Task: estimate the r²SCAN result for monoclinic CsLiCdO$_2$ (space group C2/m).
Answer: V/N 17.4 Å3/atom

Task: estimate the MS1 result for tetragonal zircon bismuth orthovanadate.
Answer: V/N 14.6 Å3/atom
Experiment gives it a volume of 14.63 Å³/atom (diffraction).

Task: estimate the PBEsol result for ScMoO2 (space group R-3m).
Answer: V/N 12.4 Å3/atom

Q: What does PBEsol give for LaBiO2Se (space group P21/m)?
A: The V/N is 20.7 Å3/atom.

Task: estimate the r2SCAN+rVV10 result for monoclinic Ti$_3$NiAg$_2$Al$_{15}$ (space group Cm).
Answer: V/N 15.9 Å3/atom

Task: estimate the PET-OMAD-S+D3(BJ) (machine-learned potential) result for monoclinic Cu$_2$CdSiSSe$_3$ (space group Cm).
Answer: V/N 20.3 Å3/atom

Q: What does MS-PBEl give for hexagonal Nb$_6$CuAs$_2$ (space group P$\bar{6}$2m)?
A: The V/N is 16.6 Å3/atom.

Task: estimate the SevenNet-l3i5 (machine-learned potential) result for In2Te3 (space group R-3c).
Answer: V/N 33.7 Å3/atom
In experiments on In2Te3 (F-43m), the volume is 35.18 Å³/atom (diffraction).

Task: estimate the r²SCAN result for orthorhombic Ca$_2$Cu$_3$O$_5$ (space group Cmmm).
Answer: V/N 11.8 Å3/atom

Q: What does r²SCAN give for Co4W2SiGe3 (space group Amm2)?
A: The V/N is 13.0 Å3/atom.

Q: What does HSE06 give for monoclinic Cu$_4$AlGa$_2$BS$_8$ (space group C2)?
A: The V/N is 17.6 Å3/atom.

Task: estimate the r²SCAN result for orthorhombic Co$_6$Pd$_3$PtNi$_6$ (space group Fmm2).
Answer: V/N 11.9 Å3/atom

Task: estimate the PET-OMat-S (machine-learned potential) result for SnPb2Si3C4Ge2 (space group P1).
Answer: V/N 17.7 Å3/atom

Q: What does SevenNet-0 (machine-learned potential) give for orthorhombic RbCO (space group Fmmm)?
A: The V/N is 22.8 Å3/atom.

Q: What does MACE-MPA-0 (machine-learned potential) give for monoclinic FePt$_2$Pd$_2$Ni$_3$ (space group P2/m)?
A: The V/N is 13.7 Å3/atom.

Q: What does r²SCAN give for In5AlP4Sb2 (space group Cm)?
A: The V/N is 27.8 Å3/atom.

Q: What does rev-vdW-DF2 give for hexagonal ZrOS (zirconium oxide sulfide) (space group P6$_3$mc)?
A: The V/N is 16.0 Å3/atom.
Measurements on ZrOS (P213) find a volume of 15.40 Å³/atom (diffraction).

Q: What does PBEsol give for monoclinic ordered Cd$_{0.4}$Hg$_{0.6}$S$_{0.2}$Te$_{0.8}$ (space group Cm)?
A: The V/N is 32.5 Å3/atom.

Task: estimate the PBEsol result for MgPb3S2Se2 (space group R3m).
Answer: V/N 25.0 Å3/atom

Task: estimate the MS2 result for tetragonal ordered Fe$_3$Si$_{0.5}$Ge$_{0.5}$ (space group P4/mmm) (remark: doubtful: the cells may be in different spin or electronic states, so their differences needn't come from the stated change).
Answer: V/N 10.8 Å3/atom

Q: What does r²SCAN give for Ta3V3Rh2 (space group R32)?
A: The V/N is 15.2 Å3/atom.

Q: What does PBEsol give for tetragonal WRh$_2$Al (space group P4/mmm)?
A: The V/N is 13.8 Å3/atom.

Q: What does EAM (force field) give for trigonal Co$_2$Ag (space group P$\bar{3}$m1)?
A: The V/N is 13.3 Å3/atom.

Q: What does PBEsol give for triclinic MgLiCuSiSTe$_3$ (space group P1)?
A: The V/N is 25.7 Å3/atom.

Task: estimate the r²SCAN result for cubic TiMnPtAl (space group F$\bar{4}$3m).
Answer: V/N 13.6 Å3/atom

Q: What does PET-OMAD-S (machine-learned potential) give for monoclinic PbGe$_4$Se$_2$Te$_3$ (space group Cm)?
A: The V/N is 25.8 Å3/atom.

Task: estimate the r2SCAN+SOC result for Nb2WSi6 (space group C222).
Answer: V/N 14.1 Å3/atom

Task: estimate the PBEsol result for hexagonal ZrCu$_2$Sn (space group P6$_3$/mmc).
Answer: V/N 16.5 Å3/atom

Q: What does PBEsol give for orthorhombic CrNi$_5$ (space group Amm2)?
A: The V/N is 10.4 Å3/atom.

Task: estimate the rVV10 result for Ag2TeI6 (space group P-31m).
Answer: V/N 36.4 Å3/atom

Q: What does MACE-MPA-0 (machine-learned potential) give for xenotime-type scandium orthoarsenate?
A: The V/N is 12.1 Å3/atom.

Task: estimate the PBEsol result for monoclinic SrPt$_2$InSb (space group P2$_1$/m).
Answer: V/N 22.7 Å3/atom